Calculated properties

According to HSE06, SrIn2P2 in P63/mmc has a calculated smallest direct gap of 0.94 eV and a bandgap calculated with spin–orbit coupling (SOC) of 0.94 eV.

According to HSE06, Ba4Mn3O10 in Cmce, no. 64 has a calculated smallest direct gap of 3.70 eV.

At the HSE06 level, Na2Ni(C3H2O3N3)4·6H2O in P-1, no. 2 shows a calculated smallest direct gap of 4.82 eV.

According to HSE06, Fe2VSe3 in P21/c, no. 14 has a calculated smallest direct gap of 1.21 eV, a mass density of 4.62 g cm⁻³ and an energy relative to the most stable decomposition products of 92 meV per atom.

According to HSE06, Ti3GeO8 in C222, no. 21 has a calculated smallest direct gap of 3.99 eV.

At the HSE06 level, Zn2AsI in I-42d, no. 122 shows a calculated smallest direct gap of 2.30 eV and a bandgap calculated with spin–orbit coupling (SOC) of 2.10 eV.

According to r2SCAN+U, GdCrTeO6 in P-31c, no. 163 has a calculated smallest direct gap of 3.26 eV.

At the HSE06 level, hexagonal gadolinium oxide shows a calculated smallest direct gap of 5.85 eV and a bandgap calculated with spin–orbit coupling (SOC) of 5.56 eV. As measured, Gd2O3 (C2/m) has an optical gap of 5.1 eV (roughly, at an unstated temperature, by electron energy-loss spectroscopy, on a thinned polycrystal). As measured, Gd2O3 (cubic, Ia-3) has a band gap of 5.4 eV.